Calculated properties

formula, symmetry, case, method, remark, result, experimental value
Ta2Co3Cu, R-3m, -, HSE12, -, wavenumber of the lowest-lying optical phonon at the Brillouin zone centre (negative if imaginary) 60.96 cm⁻¹, -
RbKCa2P2, P4mm, -, DFT-HSE06, -, calculated band gap 2.28 eV, -
Si4SeS5O2, P1, -, evGW@r2SCAN, -, calculated band gap 5.53 eV, -
Sn2NbTe2, I4/mmm, -, optB88-vdW, -, DOS near E_F (about ±0.2 eV) 0.714 states/eV per atom, -
Rb2LiIrO6, Fm-3m, -, MS0, doubtful, hole effective mass (harmonic mean over directions) 2.723 m₀, -
Cu2MgSnSSe3, Cm, -, DFT-HSE06, -, volume per atom 23.4 Å³/atom, -
AgHS, Aem2, -, PET-OMat-S+D3(BJ) (machine-learned potential), -, volume per atom 17.9 Å³/atom, -
CaAlTaO5, C2/c, -, DFT-r2SCAN, -, volume per atom 12.6 Å³/atom, "CaAlTaO5 (P21/c): volume 12.47 Å³/atom (170 K, diffraction)"
MgZrCuZn, F-43m, -, HISS, -, wavenumber of the lowest-lying optical phonon at the Brillouin zone centre (negative if imaginary) 127.4 cm⁻¹, -
B2NP, Pmn2_1, -2.25% uniaxial deformation along [010], DFT-r2SCAN, without LO-TO splitting, highest optical phonon frequency at Γ 1030 cm⁻¹, -
NaTlSe2, P-6m2, -, PET-OMAD-S (machine-learned potential), -, formation energy -0.49 eV/atom, -
Ti2Ru, Cmcm, -, HISS, -, calculated band gap 0.00 eV, -
Mg2Hf2GeO8, C2, -, r2SCAN+D3(BJ)-ATM, without LO-TO splitting, highest optical phonon frequency at Γ 701 cm⁻¹, -
In4Al2P3Sb3, P3m1, -0.8% uniaxial deformation along [11-20], r2SCAN+D3(BJ), -, volume per atom 27.9 Å³/atom, -
TlGaSSe, P63mc, +1.2% biaxial strain in the (0001) plane, SCAN+rVV10, -, volume per atom 26.0 Å³/atom, -
SnO, P6_3mc, -, r2SCAN+rVV10+SOC, -, volume per atom 18.8 Å³/atom, SnO (P4/nmm): volume 17.48 Å³/atom (diffraction)
Ba2Bi2O2S3, C2/m, -, DFT-HSE06, -, volume per atom 25.0 Å³/atom, -
Cd2SnSe4, I-42m, -, DFT-r2SCAN, -, conduction-band effective mass 0.18 m₀, -
PtCd2, Cmcm, -, TM, doubtful: it includes the strain energy of another functional's geometry, formation energy -0.24 eV/atom, -
KRbIn2As2O, Cm, -, SevenNet-l3i5+D3(BJ) (machine-learned potential), -, bulk modulus K 24 GPa, -
Al3AsSb2, I-4m2, (001) in-plane biaxial strain of -1.2%, PET-OMAD-S+D3(BJ) (machine-learned potential), -, volume per atom 25.8 Å³/atom, -
Sc2AlN3, P-3m1, -, PET-MAD-S 1.6 (machine-learned potential), -, bulk modulus K 214 GPa, -
Zn4SSe3, P3m1, at 1.5 GPa, DFT-HSE06, -, calculated minimum direct band gap 2.541 eV, -
PdCoO2 delafossite, -, +0.5% uniaxial deformation along [0001], DFT-PBEsol, -, total energy per atom referenced to zero strain 0.351 meV per atom; uniaxial tensile stress (negative in compression) 2.333 GPa, -